Simulation summary

When ordered W0.5Mo0.5S2 (space group P-6m2) is calculated with SCAN, the computed widest gap near the Fermi level is 0.926 eV and the computed gap between filled and empty levels is 0.926 eV. Experiment gives W0.5Mo0.5S2 (alloy, P63/mmc) a band gap of 1.4 eV (photoluminescence at ambient conditions). When a (11-20) film of ScB2 (about 11 Å thick, with Zr for the outermost Sc) is calculated with PBE, the work function is 3.78 eV. We ran r2SCAN on N-site O (O_N) (site 2 of 3) in HfZrTiN3 (space group C2) (on 1 of 15 sublattice sites) and found that its substitution energy is -1.59 eV. When Sb-site Se (Se_Sb) in InGaSbAs (space group P3m1) (25% Se substitution) is calculated with PBE, the density of states within about 0.4 eV of the Fermi level is 0.194 states/eV per atom. We ran LDA on a (10-10) slab of Pb3SeTe2 (space group P-3m1) (11.8 Å thick) and found that its ionization energy is 4.83 eV. When a (100) slab of VNbO4 (space group Imm2) (4.0 Å thick) is calculated with r2SCAN+rVV10, the ionization energy is 4.74 eV. We ran PBEsol on a (0001) slab of alpha-quartz SiO2 (space group P3_221) (10.9 Å thick) and found that its ionization energy is 8.36 eV. In experiments on SiO2 (amorphous), the ionisation energy is 9.4 eV. We ran vdW-DF-C09 on fcc Ir (space group Fm-3m) and found that its density of states within about 0.2 eV of the Fermi level is 0.911 states/eV per atom and its mean Fermi velocity is 7.976 10⁵ m/s. When a (110) film of AlP (about 10 Å thick) is calculated with HSE06@PBE, the computed smallest direct gap is 2.008 eV. We ran PBE on a (100) slab of orthorhombic MgGeN2 (13.9 Å thick) and found that its mean distance to the nearest neighbour is 1.891 Å, its distance between the film's outermost nuclei is 12.22 Å and its shortest distance between two atoms is 1.769 Å. We ran PBE+D3 on ordered Ga0.8Al0.2P (space group I-4) and found that its hole mass (harmonic mean over directions) is 0.230 m_e. When 3R-MoTe2 (space group R3m) is calculated with rVV10, the computed smallest direct gap is 0.993 eV. As measured, MoTe2 (P63/mmc) has a smallest direct gap of 1.03 eV (room-temperature photoluminescence). When a neutral V vacancy in MoVS2Te2 (space group P3m1) (24-atom cell) is calculated with r2SCAN+D3(BJ), the density of states within about 0.4 eV of the Fermi level is 0.268 states/eV per atom, the spin polarisation near the Fermi level is 27.65 %, the net spin moment of the cell is 1.563 μB and the largest spin moment on one atom is 0.622 μB. We ran B3LYP on chalcopyrite CdSiAs2 (space group I-42d) and found that its computed band gap is 1.61 eV. Experimentally, it has a band gap of 1.55 eV (chalcopyrite, 298 K, direct). We ran AM05 on D019 WCo3 (space group P63/mmc) (remark: doubtful: the average over energy may be far from the value at the Fermi level itself, and can even change the other way) and found that its density of states within about 0.4 eV of the Fermi level is 0.930 states/eV per atom. We ran PBE on Nb-site W (W_Nb) in Ta2NbN3 (space group P-62m) (on 1 of 6 sublattice sites) (remark: doubtful: it includes the strain energy of another functional's geometry) and found that its substitution energy is 2.39 eV. When rock salt CdS (space group Fm-3m) is calculated with MACE-MPA-0 (machine-learned potential), the volume is 20.9 Å³ per atom. In the lab, CdS (F-43m) shows a volume of 24.81 Å³/atom (diffraction). We ran r2SCAN on RuCu2Al6 (space group P-3m1) and found that its density of states within about 0.4 eV of the Fermi level is 0.361 states/eV per atom. We ran SevenNet-l3i5 (machine-learned potential) on a (110) slab of TiTaSi4 (space group F222) (6.2 Å thick) and found that its surface energy is 2.29 J/m². We ran SevenNet-0 (machine-learned potential) on Te-site As (As_Te) (site 2 of 3) in VMoSTe3 (space group P3m1) (on 1 of 12 sublattice sites) (remark: doubtful: it includes the strain energy of another functional's geometry) and found that its substitution energy is 0.09 eV. When a neutral Se vacancy in BiSeCl (space group Pnma) (24-atom cell) is calculated with HSE06@PBE, the computed widest gap near the Fermi level is 2.067 eV and the computed gap between filled and empty levels is 2.067 eV. When a (010) slab of Sn2Ge3SeTe4 (space group Cm) (8.5 Å thick) is calculated with r2SCAN (remark: doubtful: the k-mesh, or the interpolation on it, may be too coarse), the electron affinity is 3.97 eV. We ran TPSS on In4Ga2P3As3 (space group Cm) and found that its formation energy is -0.23 eV per atom. When a (010) slab of ZrTi2FeNi2 (space group P2_1/m) (4.1 Å thick) is calculated with PBE (remark: doubtful: it includes the strain energy of another functional's geometry), the surface energy is 1.95 J/m².